wurtzite GaAs (P6$_{3}$mc, no. 186), +6.75% [0001]/[11-20] shear strain by HSE06 (remark: without LO-TO splitting) → maximum zone-center phonon frequency (no LO-TO splitting) 270 cm-1 [lab value: GaAs (P63mc): highest zone-centre phonon 267 cm⁻¹ (nanostructure, Raman scattering at room temperature)]
Y$_{2}$CN$_{2}$O$_{2}$ (P6$_{3}$/mmc, no. 194) by r²SCAN (remark: without LO-TO splitting) → maximum zone-center phonon frequency (no LO-TO splitting) 2257 cm-1
cubic Cs$_{2}$HfBr$_{6}$ by N12 (remark: without LO-TO splitting) → maximum zone-center phonon frequency (no LO-TO splitting) 198 cm-1
K2WO4 (I-42m) by HSE06 (remark: without LO-TO splitting) → maximum zone-center phonon frequency (no LO-TO splitting) 959 cm-1 [lab value: K2WO4 (C2/m): highest zone-centre phonon 927 cm⁻¹ (powder, Raman spectroscopy)]
CdZnGe$_{2}$Bi$_{4}$ (I-4, no. 82) by MACE-MPA-0 (machine-learned potential) (remark: without LO-TO splitting) → maximum zone-center phonon frequency (no LO-TO splitting) 168 cm-1
Zr$_{4}$P$_{2}$Se$_{3}$S (Pm, no. 6), ε_[100] = -0.75%, uniaxial by rVV10 (remark: without LO-TO splitting) → maximum zone-center phonon frequency (no LO-TO splitting) 361 cm-1
BeCuGaSe$_{3}$ (Cm, no. 8) by HSE06 (remark: without LO-TO splitting) → maximum zone-center phonon frequency (no LO-TO splitting) 523 cm-1
WCu5 (P-62m) by GGA-PBEsol (remark: without LO-TO splitting) → maximum zone-center phonon frequency (no LO-TO splitting) 245 cm-1
cubic In$_{2}$O$_{3}$, +2.4% isotropic strain within the (001) plane by GGA-PBEsol (remark: without LO-TO splitting) → maximum zone-center phonon frequency (no LO-TO splitting) 578 cm-1 [lab value: unstrained In2O3 (cubic bixbyite, Ia-3): highest zone-centre phonon 628 cm⁻¹ (powder, 300 K, Raman scattering)]
Cd$_{2}$Hg$_{2}$SeTe$_{3}$ (P3m1, no. 156) by PET-OMat-S (machine-learned potential) (remark: without LO-TO splitting) → maximum zone-center phonon frequency (no LO-TO splitting) 169 cm-1
Tl$_{3}$In$_{2}$Cl$_{2}$Br$_{3}$ (Cm, no. 8), +2.4% isotropic strain within the (001) plane by CHGNet 0.3.0 (machine-learned potential) (remark: without LO-TO splitting) → maximum zone-center phonon frequency (no LO-TO splitting) 109 cm-1
GeSi$_{5}$N$_{8}$ (F-43m, no. 216), ε_[111] = +0.8%, uniaxial by GGA-PBEsol (remark: without LO-TO splitting) → maximum zone-center phonon frequency (no LO-TO splitting) 952 cm-1
ZrPd$_{3}$ (Pm-3m, no. 221) by HSE06 (remark: without LO-TO splitting) → maximum zone-center phonon frequency (no LO-TO splitting) 198 cm-1
MgHf$_{2}$C (R-3m, no. 166) by PET-OMAD-S (machine-learned potential) (remark: without LO-TO splitting) → maximum zone-center phonon frequency (no LO-TO splitting) 613 cm-1
YNbO4 (P2/c), -1.2% uniaxial strain along [100] by GGA-PBEsol (remark: without LO-TO splitting) → maximum zone-center phonon frequency (no LO-TO splitting) 798 cm-1 [lab value: unstrained YNbO4 (M fergusonite (monoclinic), C2/c): highest zone-centre phonon 832 cm⁻¹ (Raman-active modes only, Raman spectroscopy)]
Sr$_{2}$GeSe$_{4}$ (Ama2, no. 40), -2.25% isotropic strain within the (001) plane by GGA-PBEsol (remark: without LO-TO splitting) → maximum zone-center phonon frequency (no LO-TO splitting) 280 cm-1
ScGaAl$_{2}$N$_{4}$ (P2/m, no. 10) by r²SCAN (remark: without LO-TO splitting) → maximum zone-center phonon frequency (no LO-TO splitting) 742 cm-1